First-principles data

Compound  Symmetry  Case  Method  Remark  Mean electron mass [m_e]  experimental value
ZnInGaO4  No. 74  -  PBEsol  -  0.20  ZnInGaO4 (R-3m): electron mass 0.2 m_e (Seebeck coefficient against carrier density)
PbZrO3  No. 38  -  PBEsol  -  0.34  -
C7H11NO5  P-1  +2% uniaxial strain along [010], other dimensions held  r2SCAN+D3(BJ)  doubtful  6.70  -
InAlS3  No. 194  +2% (10-10) biaxial strain, out-of-plane dimension fixed  PBEsol  -  0.12  -
O  No. 12  pressure: 3 GPa  TASK  doubtful  1.54  -
Zn2SnSiP4  No. 82  -  SCAN+rVV10  -  0.40  -
Rb2NaNF6  No. 225  keeping the Cs2NaNF6 lattice  r2SCAN  -  1.66  -
CAl4I6O  No. 160  -  mBEEF  -  0.78  -
Ag4AlGa3Se8  No. 5  keeping the Ag4AlGa3S8 lattice  PBEsol  doubtful: the cells may differ in a second way, such as a distortion that only some of them made, so their differences needn't come from the stated change  0.13  -
CuAgSbO3  No. 7  -  HSE12s+SOC  -  1.64  -
gamma-Ni2SiO4  -  -  PBEsol  -  0.96  -
CaAlF5  Immm  -  PBEsol  -  0.59  -
Ag2MgGeS2Se2  No. 42  -  PBEsol  -  0.09  -
SrTl2Se2O8  No. 166  -  SOGGA  -  0.55  -
Ga3Al2N2P3  No. 8  -  r2SCAN  -  0.18  -
Si3Ge4  No. 12  pressure: 1 GPa  PBEsol  doubtful  0.26  -